Computed values

1. TaV2Si6 (space group C222): DFT (PBEsol) cell volume per atom 13 Å³/atom
2. Mn2Cd2SSe3 (space group R3m): TASK (remark: not the ground state) largest single-site spin moment (m$_{max}$) 4.593 μB
3. CoFe2Cu2 (space group P2/m): r2SCAN meta-GGA DOS near E$_F$ (about ±0.4 eV) 0.607 states/eV per atom, spin polarization near E$_F$ -58.23 %, maximum zone-centre phonon frequency ω$_{max}$ of the modelled cell 286.4 cm⁻¹, largest single-site spin moment (m$_{max}$) 2.975 μB
4. La3ZnN (space group P4/mmm): DFT-LDA computed bandgap 0.0 eV
5. InAlP2 (space group P-4m2), -1.5% biaxial strain in the (100) plane: GW (G0W0 from HSE06) computed direct gap E$_g$,dir 2.227 eV [experimental value: In0.5Al0.5P (zincblende random alloy, F-43m): smallest direct gap = 2.6 eV (film, low-temperature optical absorption)]
6. Cu2ZnSnSeTe3 (space group Cm): DFT (PBEsol) ΔH$_f$ -0.2 eV/atom
7. ZnSiN$_2$ (space group R3m): MACE-MPA-0 (machine-learned potential) ΔH$_f$ -0.5 eV/atom
8. BaLa$_3$Pd (space group Pm$\bar{3}$m): DFT (PBEsol) (remark: without LO-TO splitting) highest phonon wavenumber at q = 0 (without LO–TO splitting) 143 cm⁻¹
9. ordered GaP$_{0.5}$Sb$_{0.5}$ (space group R3m), under biaxial strain of +2.4% in the (0001) plane, other dimensions fixed: DFT (PBEsol) strain energy E$_s$ 12.70 meV per atom, mean in-plane stress σ$_∥$ (positive = tensile) 3.313 GPa
10. SrCaAuAs (space group F-43m): DFT (PBEsol) (remark: doubtful: the gap is so narrow that the bands may be inverted) orientationally averaged effective hole mass (harmonic average) 0.119 mₑ
11. ZnScS$_2$ (space group R$\bar{3}$m): PET-OMAD-S (machine-learned potential) elastic stiffness constant C$_{44}$ 39.14 GPa, VRH Poisson's ratio 0.265, polycrystalline longitudinal sound velocity 5.567 km/s, aggregate shear-wave velocity V$_S$ 3.150 km/s, Debye temperature from elastic constants 405.5 K
12. Zn$_2$GaAl$_3$O$_8$ (space group R$\bar{3}$m), ε$_{biax}$ = +1.2% in the (0001) plane: r2SCAN meta-GGA (remark: without LO-TO splitting) highest phonon wavenumber at q = 0 (without LO–TO splitting) 745 cm⁻¹
13. Na$_4$BeAs$_2$ (space group R$\bar{3}$m): GAM (remark: doubtful) mean high-frequency relative permittivity 5.487, n$_∞$ (orientational average) 2.342
14. La4SnGe3 (space group Cm), -3% biaxial strain in the (010) plane, other dimensions held: TASK DOS near E$_F$ (about ±0.2 eV) 0.716 states/eV per atom
15. Pt4Pd6LiNi (space group I4/mmm): r2SCAN+rVV10 cell volume per atom 14 Å³/atom
16. ZrReSn$_2$S$_8$ (space group C2/m): DFT (PBEsol) cell volume per atom 22 Å³/atom
17. Ag2CdGeS4 (space group I-42m), +2% uniaxial strain along [100]: r2SCAN meta-GGA minimum optical phonon frequency ω$_{min}$ at the Γ point (imaginary modes negative) 34.15 cm⁻¹
18. Y$_3$AlHf$_2$N$_4$ (space group Cm): BEEF-vdW DOS near E$_F$ (about ±0.4 eV) 0.443 states/eV per atom, mixing enthalpy with respect to R$\bar{3}$m Al$_2$HfN$_2$ and R$\bar{3}$m Y$_2$HfN$_2$ 14.72 meV per atom
19. NbWS$_2$Te$_2$ (space group P$\bar{6}$m2): r2SCAN+rVV10 ΔH$_f$ -0.7 eV/atom
20. Ca$_8$AgPd$_3$ (space group P422): MACE-MPA-0 (machine-learned potential) cell volume per atom 29 Å³/atom
21. PbSiO$_3$ (space group Pm$\bar{3}$m): mBJ computed bandgap 2.3 eV
22. Ag$_2$CdSnS$_4$ (space group Pm): GAM cell volume per atom 27 Å³/atom
23. ZnTiN$_2$ (space group I$\bar{4}$2d), ε$_{biax}$ = +1.5% in the (001) plane: PET-OMat-S (machine-learned potential) strain energy E$_s$ 2.659 meV per atom, mean in-plane stress σ$_∥$ (positive = tensile) 2.288 GPa
24. Ga$_3$Al$_5$As$_4$Sb$_4$ (space group R3m): HSE06 hybrid DFT computed bandgap 0.6 eV